Calculated properties

AgCuAuBr$_4$ (I$\bar{4}$) by vdW-DF3-opt2 → calculated band gap 0.00 eV
YLu (P-3m1), 4 + 4 superlattice by DFT-PBEsol → calculated band gap 0.00 eV
Zr2Ti2Ag (Cmme), 2 + 2 superlattice by DFT-HSE06 → calculated band gap 0.00 eV
B1 NbC by HISS → calculated band gap 0.00 eV; vs lab value: band gap 0 eV (a metal, no gap)
HfMoTa$_2$O$_8$ (P2/m), superlattice, 2/2 stacking by rev-vdW-DF2 → calculated band gap 0.00 eV
Sc$_4$Os$_3$Ru$_3$Co$_2$ (R$\bar{3}$m), superlattice, 1/1 stacking by DFT-HSE06 → calculated band gap 0.00 eV
CdHgMg4S2Te3Se (Cm), 1 + 1 superlattice by DFT-HSE06 (remark: doubtful: the cells may differ in a second way, such as a distortion that only some of them made, so their differences needn't come from the stated change) → calculated band gap 1.48 eV
LiAuP$_2$ (Cc) by DFT-HSE06 → calculated band gap 0.67 eV
CrB-type YGe (Cmcm) by HSEsol+SOC → calculated band gap 0.00 eV; vs lab value: band gap 0 eV (metallic, no gap)
ordered TlAlPSb$_{0.5}$As$_{0.5}$ (Pmm2), superlattice, 1/1 stacking by DFT-r2SCAN → calculated band gap 0.31 eV
ordered Hf$_{0.5}$Ti$_{0.5}$In$_{0.5}$Ga$_{0.5}$ (P4mm) by DFT-HSE06 → calculated band gap 0.00 eV
WCr$_2$ (Fd$\bar{3}$m) by DFT-r2SCAN → calculated band gap 0.00 eV